Volume: theory against experiment

RbEu3F10 (Fm-3m). Experiment gives 14.83 Å³/atom (diffraction). Calculations give 14.86 Å³/atom with r2SCAN.

Mg3As2 (Pn-3m). Measurements give 22.70 Å³/atom (diffraction). Calculations give 23.18 Å³/atom with SCAN, 23.09 Å³/atom with LDA, 24.07 Å³/atom with PBE, 23.4 Å³/atom with PBEsol and 24.45 Å³/atom with MACE-MPA-0 (machine-learned potential).

Cs2WBr6 (Fm-3m). Measurements give 34.34 Å³/atom (diffraction). Calculations give 33.82 Å³/atom with r2SCAN+U+rVV10, 32.63 Å³/atom with PBEsol, 37.83 Å³/atom with MACE-MPA-0 (machine-learned potential), 34.69 Å³/atom with r2SCAN and 37.6 Å³/atom with PBE.

C3H12Ag2Br2N6S3 (P2/c). Measurements give 12.72 Å³/atom (100 K, diffraction). Calculations give 12.4 Å³/atom with r2SCAN+rVV10.